First-principles data

VWN2 in Imm2 | r2SCAN+SOC | density of states within about 0.4 eV of the Fermi energy 0.485 states/eV per atom
TaMoSe4 in P-6m2 | rev-vdW-DF2 | density of states within about 0.4 eV of the Fermi energy 0.371 states/eV per atom
ZnTe in F-43m | CHGNet 0.3.0 (machine-learned potential) | average volume per atom 30 A^3/atom [experimental value: volume = 28.22 Å³/atom (diffraction)]
GeSSe, Cl on the S site (Cl_S) in a sheet, 1/12 substitution | DFT-PBE (remark: doubtful) | work function 5.9 eV
Si2GeC in Cm, (010) surface, 5.2 Å film | DFT-PBEsol | density of states within about 0.2 eV of the Fermi energy 0.208 states/eV per atom
AgCdVO4 in Pnma, Mg on the Ag site (Mg_Ag), 1/4 substitution | DFT-PBE | unit-cell parameter a 10.18 angstrom | b-axis lattice constant 6.933 angstrom | c 5.470 angstrom | average bond length at the dopant site (4 nearest neighbors) 2.070 angstrom | relative change in volume per atom -1.282 %
GaAl3N2P2 in Pm, Ge substituting for P (next to 2 Al and 2 Ga), 1 in 8 | PBE+D3 | calculated E_LUMO − E_HOMO 0.000 eV
Fe2PtNi9 in P4/mmm | PW91 | density of states within about 0.4 eV of the Fermi energy 1.046 states/eV per atom | spin polarization near EF -50.77 % | maximum local spin moment 2.822 μ_B
HfTe2 in P-3m1, sheet, 2 layers | PBE+D3(BJ) | average nearest-neighbor distance 2.874 angstrom | vertical distance between the top and bottom atoms 10.21 angstrom | mean interlayer spacing ⟨d⟩ 6.617 angstrom
MgZn2O3(010) slab in Imm2, 9.8 Å slab | DFT-PBE | ionization potential (IP) 6.1 eV
NbSn2Se6 in C2/m, 2D sheet, 2-layer slab | DFT (LDA) | density of states within about 0.2 eV of the Fermi energy 0.226 states/eV per atom
CuPt-ordered In2AsSb(11-20) slab, 6.7 Å slab | DFT-PBE (remark: doubtful: it includes the strain energy of another functional's geometry) | surface energy σ 0.4 J m⁻²
Cd3Se2Te(11-20) slab in P3m1, 6.7 Å slab | DFT (LDA) (remark: doubtful: it includes the strain energy of another functional's geometry) | surface energy σ 0.4 J m⁻²
TiSe in Pnma, (010) surface, 5.1 Å film | DFT-PBEsol | average nearest-neighbor distance 2.470 angstrom | film thickness t from the outermost nuclear positions 3.903 angstrom | minimum atomic pair distance r_min 2.432 angstrom
Hg2PBr in R3m, 2D sheet, 1 layer thick | PBE+D4 (remark: doubtful) | work function 3.9 eV
Mn2HgS3 in Imm2 | PET-OMat-S (machine-learned potential) | bulk modulus B 55 GPa